Calculated properties

At the DFT-PBEsol level, rock-salt CaS (Fm-3m) (+2.4% uniaxial strain along [001], other dimensions held) shows a mean distance to the nearest neighbour of 2.816 Å, a shortest distance from Ca to its first shell of neighbours of 2.816 Å and a longest distance from Ca to its first shell of neighbours of 2.883 Å.
At the DFT-PBEsol level, hexagonal Cu$_{2}$InSb (P$\bar{6}$m2, #187) shows an elastic Debye temperature of 268.3 K.
At the LAK level, cubic HgY (Pm$\bar{3}$m, #221) shows a volume of 26.8 Å³ per atom. Experiment gives HgY (Pm-3m) a volume of 24.96 Å³/atom (diffraction).
At the DFT-PBEsol level, tetragonal ZrHfC$_{2}$ (P4/nmm, #129) shows a volume of 12.5 Å³ per atom.